Computed values

Within DFT-PBE, trigonal AlBNP (space group P3m1, trigonal) is found to have a computed direct band gap of 1.302 eV.
half-Heusler CoTiSb (biaxially strained by -1.2% in the (001) plane) was studied in DFT-PBEsol, where its computed direct band gap equals 1.800 eV.
Within HSE06@PBE, B3 ZnO (at 12 gigapascals) is found to have a computed direct band gap of 2.631 eV. As measured, ZnO (zinc blende, F-43m) at ambient pressure has a band gap of 3.27 eV.
trigonal GaSrSiH (space group P3m1, trigonal) (biaxially strained by -1% in the (0001) plane) was studied in DFT-PBEsol (remark: doubtful), where its computed direct band gap equals 1.283 eV.
Within DFT (LDA), tetragonal ZnBeS2 (space group P-4m2, tetragonal) (uniaxial ε_[100] = -3.6%, ε⊥ = 0) is found to have a computed direct band gap of 2.707 eV.
2H-ZnS was studied in hybrid DFT (HSE06), where its computed direct band gap equals 3.538 eV. In experiments on it, the band gap is 3.91 eV (2H, 2 K, gap at Gamma).
layered NbLiO2 (+1.5% (0001) biaxial strain, out-of-plane dimension fixed) was studied in DFT-PBEsol, where its computed direct band gap equals 1.574 eV.
Within hybrid DFT (HSE06), half-Heusler ScNiSb (space group F-43m) (+0.5% biaxial strain in the (111) plane) is found to have a computed direct band gap of 1.622 eV.
AlN (biaxially strained by -2% in the (0001) plane) was studied in WC, where its computed direct band gap equals 4.462 eV. As measured, unstrained AlN (hexagonal, P63mc) has a band gap of 5.9 eV (293 K).
Within HSE06@PBE, monoclinic AlBN2 (space group Pm, monoclinic) is found to have a computed direct band gap of 4.464 eV.
chalcopyrite InLiTe2 (space group I-42d, tetragonal) was studied in DFT (LDA), where its computed direct band gap equals 1.472 eV. Experimentally, InLiTe2 (I-42d) has a band gap of 1.46 eV (chalcopyrite).
cubic CaCl2 (space group Fm-3m, cubic) was studied in DFT (LDA), where its computed direct band gap equals 4.468 eV. In experiments on CaCl2 (Pnnm), the band gap is 10.5 eV (single crystal, XPS and quantum yield).
tetragonal GaLiO2 (space group I41/amd, tetragonal) (in the LiInO2 lattice) was studied in HSE06@PBE, where its computed direct band gap equals 3.537 eV. In the lab, unstrained GaLiO2 (Pna21) shows a band gap of 5.2 eV.
zinc-blende CdS (space group F-43m) was studied in hybrid DFT (HSE06), where its computed direct band gap equals 1.860 eV. When it is measured, the band gap is 2.4 eV (zincblende, 300 K, direct).
tetragonal AlIn2N3 (space group I-4m2, tetragonal) (uniaxial strain ∥ [001]: +2.4%) was studied in HSE06@PBE, where its computed direct band gap equals 1.429 eV.
Within PBE+D4, rhombohedral CdCl2 (space group R-3m, rhombohedral) is found to have a computed direct band gap of 3.380 eV. When CdCl2 (R-3m) is measured, the band gap is 6.4 eV (single crystal, near-normal-incidence reflectance).